Calculated properties

Ag4Ba7Ge6 (space group #65) / GGA-PBE / energy of formation: -0.5 eV/atom
DCPA (CaHPO4) (space group #9) / r2SCAN meta-GGA / energy of formation: -2.6 eV/atom; vs measured: CaHPO4 (P-1): formation enthalpy = -1814.4 kJ/mol (single crystal, 298 K)
Ba2TeI2 (space group #164) / r²SCAN+rVV10 / volume: 47 Å³/atom
Lu2LiCCl2 (space group #164), face: (0 0 1) / r2SCAN meta-GGA / mean surface energy of the equilibrium shape: 0.61 J/m² / share of the equilibrium shape on its main form of face: 53 % / flatness of the equilibrium shape: 1.84 / elongation of the equilibrium shape: 1 / formation energy of a 5 nm particle: -1.450 eV per atom
monoclinic niobium(IV) telluride / r²SCAN+D4 / net moment: 0.0 μB/atom
Zn-doped GaAs (10^17.4 cm⁻³) grown at 400 °C with an anion share of 0.5 / VASP (PBEsol with hybrid band edges) / log10 of the holes per cm³: 17.36 / log10 of the solubility per cm³: 18.75 / supersaturation: -0.366 eV
NbLaO2F4 (space group #176) / r²SCAN+rVV10 / net moment: 0.0 μB/atom
TlIrS2 (space group R-3m) / r²SCAN+rVV10 / energy of formation: -0.4 eV/atom
La2Th4Tc9Os3 (space group R-3m), (0001) surface / GGA-PBE / work function: 2.4 eV
F-terminated Si-face 3C-SiC(111) under +2.5% strain / GGA-PBEsol / grafting energy: -1.11 eV per site
MoLiO3Cl (space group #11) / r²SCAN+D4 / volume: 15 Å³/atom
rock-salt magnesium monosulfide (space group #225) / r2SCAN meta-GGA / volume: 18 Å³/atom; vs measured: volume = 17.61 Å³/atom (diffraction)